First-principles data

* Li2TaNbO6 [Pmm2, No. 25]: r2SCAN mass per unit volume 5.168 g/cm³, average distance from each atom to its closest neighbor 1.884 Å, cell parameter a 3.877 Å, b-axis length 5.491 Å, unit-cell edge length c 5.791 Å, avg. 1NN shell distance (Li site) 2.638 Å
* MoReS4 [P-6m2]: rev-vdW-DF2 density of states within about 0.2 eV of the Fermi energy 0.591 states/eV per atom, spin polarization ratio near the Fermi energy 8.91 %, maximum spin magnetic moment on a single atom 0.239 Bohr magnetons
* Mg3Ag2Te4 [P-43m, No. 215]: LAK G_VRH 15.72 GPa, Young's modulus (Voigt–Reuss–Hill average) 41.36 GPa, elastic constant C11 50.49 GPa, elastic constant C12 30.83 GPa, elastic constant C44 21.53 GPa
* Mg3Ge [P63/m, No. 176]: PBEsol calculated VBM–CBM gap 0.0 eV
* ordered In0.5Ga0.5S [P63mc, No. 186]: PET-OMAD-S+D3(BJ) (machine-learned potential) elastic constant C44 13.46 GPa
* Cr2WTa3C6 [P3, No. 143]: r2SCAN (remark: doubtful: it includes the strain energy of another functional's geometry) heat of formation 0.0 eV/atom
* KAgTe [P4/nmm], +0.5% uniaxial strain along [100]: PBEsol unit-cell edge length c 7.861 Å, mass per unit volume 5.181 g/cm³, average distance from each atom to its closest neighbor 3.081 Å, distance from tellurium to the closest atom in its first coordination shell 2.885 Å, longest Te–neighbour distance in the first coordination sphere 2.893 Å, mean transverse normal strain -0.116 %
* Pb2CGe [P-4m2, No. 115]: PET-OMAD-S (machine-learned potential) elastic constant C44 21.62 GPa
* cubic calcium zirconate [Pm-3m, No. 221]: PBE atomic volume 14 Å^3/atom [expt.: volume = 12.99 Å³/atom (diffraction)]
* BiSbS3 [R3m, No. 160]: PBE+D3 calculated VBM–CBM gap 0.4 eV
* SiO2 (silica) [C2/c, No. 15], +1.6% biaxial strain parallel to (010), zero out-of-plane strain: Tersoff (force field) strain-induced change in total energy 3.443 meV per atom, ⟨σ_∥⟩ (tension positive) 2.163 GPa
* Bi5Sb3Te12 [Pm]: r2SCAN avg. 1NN shell distance (Te site) 3.103 Å
* In2AsN [P-4m2], -2% biaxial strain in the (001) plane: PET-MAD-S 1.6 (machine-learned potential) strain-induced change in total energy 5.675 meV per atom, ⟨σ_∥⟩ (tension positive) -2.158 GPa
* V6GaSi [Pm-3, No. 200]: LDA density of states within about 0.2 eV of the Fermi energy 1.624 states/eV per atom
* AgPb3 [Pm-3m, No. 221]: PBEsol density of states within about 0.2 eV of the Fermi energy 0.582 states/eV per atom
* Al5InN6 [P31m, No. 157], +3% biaxial strain parallel to (0001), zero out-of-plane strain: HSE06 calculated direct gap E_g,dir 3.655 eV